Crystal, Symmetry, Case, Theory, Volume [Å³ per atom], expt.
PbSi2C3, P3m1, -, PW91, 13.2, -
In3AlO6, No. 146, +0.8% biaxial strain in the (0001) plane, SevenNet-l3i5 (machine-learned potential), 12.1, -
zinc-blende GaAs, F-43m, -, PBE, 24.0, volume = 22.59 Å³/atom (diffraction)
CdZn3O4, Cm, +1.2% biaxial strain in the (001) plane, PBEsol, 12.9, -